molybdenum tungsten sulfide (MoWS4), two-dimensional crystal by r2SCAN → ionization potential (IP) 6.03 eV
magnesium zinc chloride (Mg2ZnCl6) (C2/m), two-dimensional crystal, 1L by PBE+D3(BJ) → ionization potential (IP) 8.04 eV
In3P2As (Imm2), (010) surface, 6.3 Å film by r2SCAN → ionization potential (IP) 5.23 eV
2H-AlN, (10-10) surface plane, 10.8 Å slab by r2SCAN → ionization potential (IP) 5.85 eV; vs experiment: AlN (P63mc): ionisation energy 9.5 eV (air-exposed epitaxial film, unchanged after sputter and anneal, synchrotron ARUPS)
orthorhombic GeS (Pnma), two-dimensional crystal, 1L by PBE → ionization potential (IP) 4.89 eV; vs experiment: GeS (orthorhombic layered, Pnma): ionisation energy 5.74 eV (XPS)
ScBiSb2Te6 (Pm), two-dimensional crystal, 1L by PBE+D3(BJ) (remark: doubtful) → ionization potential (IP) 5.35 eV
indium selenide (InSe) (R3m), two-dimensional crystal, thickness of 2 layers by LDA → ionization potential (IP) 5.86 eV
rubidium indium telluride (RbInTe2) (I4/mcm), (101) surface plane, 11.3 Å slab by PBEsol → ionization potential (IP) 4.65 eV